Crystal  Space group  Method  Result  expt.
TiFeSr3O7  I4mm  r2SCAN+U  relative change in magnetic moment per unit volumetric strain, (dM/M)/(dV/V) 0.25; hydrostatic bulk modulus 145 GPa  -
GaCuFe2  I4/mmm  r2SCAN + SOC  spin contribution to the magnetization 1.22 T  GaCuFe2 (F-43m): saturation moment per atom = 0.9 μB (polycrystal, 5 K, SQUID magnetometry at 5 T)
ZnNiCaSi2  I-4m2  DFT (r2SCAN)  magnitude of C_Q(Ni) 1.78 MHz; maximum nickel nuclear quadrupole resonance (NQR) frequency 0.892 MHz; electric field gradient V_zz at Zn -0.91 ×10²¹ V/m²; asymmetry parameter of the electric field gradient at Zn 0.00; magnitude of C_Q(Zn) 2.67 MHz; maximum zinc nuclear quadrupole resonance (NQR) frequency 0.802 MHz  -
Au3Ca2As  Fmmm  DFT (r2SCAN)  density of states at the Fermi level with spin-orbit coupling 0.35 per eV per atom  -
C4H6ClLiN2  Pca2_1  r2SCAN+rVV10  hole mass parallel to the c-axis 1.0 mₑ  -
ScMgNi2  Fm-3m  DFT (r2SCAN)  optical dielectric constant (real part, 633 nm) -3.8; Im(ε) at 633 nm 8.3  -
TiZr3C2Se2  P3m1  DFT (r2SCAN)  reflectance dip wavelength 430 nm; R_min at the reflectivity dip 31 %  -
CoSr3O5  I4/mcm  r2SCAN+U  electron DOS mass m_de 21 mₑ; CB effective density of states at room temperature 2.5e+21 per cm³; separation between the lowest conduction band and the next one of the same spin 0.00 eV; m_h* 2.2 mₑ; hole DOS mass m_dh 9.7 mₑ; N_v at room temperature 7.6e+20 per cm³  -
CuMg7  P-6m2  DFT (r2SCAN)  shear modulus G 26.9 GPa; elastic modulus 67.3 GPa; ν 0.25; mass density 2.37 g/cm³; hydrostatic bulk modulus 45.5 GPa; A_U 0.02  -
Zn3NiTi2  P6/mmm  DFT (r2SCAN)  formation enthalpy -0.24 eV atom⁻¹  -
NbSc3  I4/mmm  DFT (r2SCAN)  Fermi-level density of states 0.79 per eV per atom  -
GeVTe6  C2/m  r2SCAN+rVV10  C46 -4.2 GPa  -
Pd4MnLa2As3  P-4m2  DFT (r2SCAN)  shear modulus G 32.2 GPa; elastic modulus 87.9 GPa; ν 0.37; mass density 8.32 g/cm³; hydrostatic bulk modulus 109 GPa; A_U 0.78  -
FeUB4  Pbam  DFT (r2SCAN)  number of 2p electrons per boron atom in filled states 2.4; B 2p-band center vs. E_F (occupied states) -4.60 eV  -
Ba3Se2S  P-3m1  r2SCAN+rVV10 shifted to the HSE06 gap  direct-transition absorption onset at α = 1 × 10⁴ cm⁻¹ 3.08 eV; calculated excess of the optical onset over the energy gap 0.22 eV; direct-transition absorption onset at α = 10 × 10⁴ cm⁻¹ 3.34 eV; direct absorption coefficient at 589 nm 0.00 per μm; ideal solar cell efficiency η (thickness L = 0.5 μm, direct absorption) 3.4 %  -
Ni9NbSc2  P4/mmm  DFT (r2SCAN)  C_abs/V of a small sphere in water (400–700 nm) 8.4 μm²/μm³; C_abs/V of a small sphere in water (700–1350 nm) 2.0 μm²/μm³  -
TaCu3TeSe2S  Cm  r2SCAN + SOC  magnitude of the valence-band spin splitting 0.00 meV; spin-splitting parameter α of the valence band 0.11 eV Å; spin-orbit-induced spin splitting in the conduction band 26 meV; k-linear conduction-band spin-splitting coefficient 0.38 eV Å  -
Ta4Nb3V  P4/mmm  DFT (r2SCAN)  shear modulus G 52.9 GPa; elastic modulus 145 GPa; ν 0.37; mass density 12.4 g/cm³; hydrostatic bulk modulus 180 GPa; A_U 0.08  -
HfMg15  P-6m2  DFT (r2SCAN)  imaginary part of the interband dielectric function at 3 eV 5.8; imaginary part of the interband dielectric function at 5 eV 1.2  -
CuNi9Cr2  P4/mmm  DFT (r2SCAN)  volume magnetization μ_0M 0.29 T; P(E_F) -42 %  -
AlGaCu6Ba2  R-3m  DFT (r2SCAN)  electric field gradient V_zz at Al 2.65 ×10²¹ V/m²; asymmetry parameter of the electric field gradient at Al 0.00; magnitude of C_Q(Al) 9.38 MHz; maximum aluminum nuclear quadrupole resonance (NQR) frequency 2.81 MHz  -
C7H11NO3S  Cc  r2SCAN+rVV10  average Bader volume per C atom 7.9 Å³; average Bader volume per H atom 6.0 Å³; average Bader volume per O atom 16.6 Å³; average Bader volume per N atom 11.3 Å³; average Bader volume per S atom 5.7 Å³  -
Al4Au3CuLa2  P-4m2  DFT (r2SCAN)  average volume per atom 20.3 Å³ per atom  -
AlCuNiHf  P-3m1  DFT (r2SCAN)  imaginary part of the interband dielectric function at 3 eV 17; imaginary part of the interband dielectric function at 5 eV 10  -